crystal	space group	system	theory	remark	result	experiment
C10H10F6IN2P	No. 12	(100)-plane biaxial strain: -1.5%, cell clamped out of plane	rVV10	-	computed direct gap E_g,dir 3.381 eV	-
AsAu2GaSe4	No. 82	-	PBE0-1/3	-	computed direct gap E_g,dir 2.363 eV; median photon energy of the optical transitions 4.300 eV	-
Cu2Se3Si	No. 9	(100) plane strained biaxially by +3%	LC-ωPBE	-	computed direct gap E_g,dir 5.845 eV; median photon energy of the optical transitions 10.22 eV	-
AlGaS4Zn	No. 82	-	GLLB-SC	-	computed direct gap E_g,dir 4.831 eV	-
O6Pd2Ti	No. 162	constrained to the ZrPd2O6 lattice	r2SCAN0	-	computed direct gap E_g,dir 3.180 eV	-
I2La2Pb	No. 166	(001) plane strained biaxially by -1%	HSE06+D3	-	computed direct gap E_g,dir 0.780 eV; median photon energy of the optical transitions 2.564 eV; elastic strain energy 1.549 meV/atom; mean biaxial stress (tension positive) -0.614 GPa	-
sodium aurate	No. 63	-	HSE06@PBE	-	computed direct gap E_g,dir 3.308 eV	-
MgS4TeZn4	No. 119	constrained to the MgCd4S4Te lattice	HSE06	-	computed direct gap E_g,dir 1.682 eV	-
CCuNO	No. 11	(001)-plane biaxial strain: +1.5%, cell clamped out of plane	evGW@r2SCAN	-	computed direct gap E_g,dir 5.770 eV	-
Cu2O4ScY	No. 164	(0001) plane strained biaxially by -3.6%	PBEsol	-	computed direct gap E_g,dir 2.392 eV	-
La2MgO6Ti	No. 148	-	r2SCAN	-	computed direct gap E_g,dir 3.779 eV	-
Fe2O5Tl6	No. 8	constrained to the K6Fe2O5 lattice	HSE06	-	computed direct gap E_g,dir 1.017 eV; largest local magnetic moment (spin contribution) 3.551 μB	-
Ba3In2O6	I4/mmm	-0.8% biaxial strain in the (001) plane	r2SCAN	-	computed direct gap E_g,dir 2.026 eV	-
36H-SiC	P3m1	+2.25% shear strain between [0001] and [11-20]	DD-RSH-CAM	-	computed direct gap E_g,dir 4.069 eV	unstrained SiC (cubic, F-43m): smallest direct gap = 6.0 eV (300 K)
AlCsO8Se2	No. 164	under an applied pressure of 8 GPa	RS-DDH	-	computed direct gap E_g,dir 7.192 eV; median photon energy of the optical transitions 15.59 eV	-
CsRbPtCl4Br2	I-4m2	-	HSE06	-	computed direct gap E_g,dir 3.014 eV	-
PbTiGeO5	C2/c	at 16 GPa	HSE06	-	computed direct gap E_g,dir 2.749 eV; median photon energy of the optical transitions 8.042 eV	-
C3Cl3N3	No. 15	-	LDA	-	computed direct gap E_g,dir 3.712 eV	-
zinc tungstate	No. 13	-	SOGGA11-X	-	computed direct gap E_g,dir 6.506 eV	-
Hg2MgTe3	No. 36	-	HSE06	-	computed direct gap E_g,dir 1.069 eV	-
Ba2GaO6Ta	No. 225	-	HSE06	-	computed direct gap E_g,dir 5.538 eV	-
Bi2MgO4	No. 12	-	optB88-vdW	-	computed direct gap E_g,dir 2.241 eV	-
BrIK2O8	No. 119	-	DD-r2SCANH	-	computed direct gap E_g,dir 6.987 eV	-
BaCaAl4O8	Pm	-1.5% biaxial strain in the (100) plane	HSE06	-	computed direct gap E_g,dir 6.252 eV; median photon energy of the optical transitions 14.08 eV; elastic strain energy 4.759 meV/atom; mean biaxial stress (tension positive) -4.388 GPa	-
Sr3Ga2As4	C2/m	+1% uniaxial strain along [010]	HSE06	doubtful	computed direct gap E_g,dir 0.478 eV	-
NaVBr6	F-43m	-	HSE06	-	computed direct gap E_g,dir 1.181 eV; median photon energy of the optical transitions 3.433 eV	-
ClFNa	No. 139	(110) plane strained biaxially by +1.6%	HSE06	-	computed direct gap E_g,dir 3.785 eV; elastic strain energy 0.625 meV/atom; mean biaxial stress (tension positive) 0.578 GPa	-
Sr2CdH6	P-3m1	-	LDA	-	computed direct gap E_g,dir 1.146 eV	-
GaAl4N5	Imm2	-	HSE06	-	computed direct gap E_g,dir 4.426 eV	-
indium(III) oxide	No. 36	(001) plane strained biaxially by -1.5%	HSEsol	-	computed direct gap E_g,dir 2.694 eV	unstrained In2O3 (Ia-3): optical gap = 3.7 eV (roughly, the onset of strong absorption, above a weak onset, at an unstated temperature)
Hg2Se7Zn5	No. 119	-	HSE12s+SOC	-	computed direct gap E_g,dir 1.157 eV; orientationally averaged effective hole mass (harmonic average) 0.294 m_0	-
GaO2SbSe	No. 99	(001) plane strained biaxially by +0.75%	HSE06	-	computed direct gap E_g,dir 2.521 eV; median photon energy of the optical transitions 5.568 eV; elastic strain energy 1.321 meV/atom; mean biaxial stress (tension positive) 1.829 GPa	-